Simulation summary

In experiments on SrFeO3 (Pm-3m), the ordered moment is 2.96 μB (for Fe, at 2 K, by neutron diffraction, on a single crystal). We ran LDA+U on cubic perovskite SrFeO3 in Pm-3m (+4.5% uniaxial strain along [001], other dimensions held) and found that its D(E) averaged from about 0.2 eV below to about 0.2 eV above E_F is 0.307 states/eV per atom, its near-E_F spin polarization is 7.60 %, its largest local magnetic moment (spin contribution) is 3.856 μ_B, its strain energy per atom is 16.49 meV per atom and its uniaxial stress (tension positive) is 10.73 GPa.
We ran DFT (r2SCAN) on ordered Cd₀.₂₅Zn₀.₇₅S₀.₇₅Te₀.₂₅ in No. 8 (ε_[100] = +3%, uniaxial) and found that its volume per atom is 23.3 Å^3/atom.
When RhPtGe in No. 216 is calculated with hybrid DFT (HSE06), the min. optical phonon freq. at Γ (imag. as negative) is 194.5 cm-1.
When LaYSbC₂ in No. 107 is calculated with MACE-MPA-0 (machine-learned potential) (remark: without LO-TO splitting), the maximum zone-center phonon frequency (no LO-TO splitting) is 492 cm-1.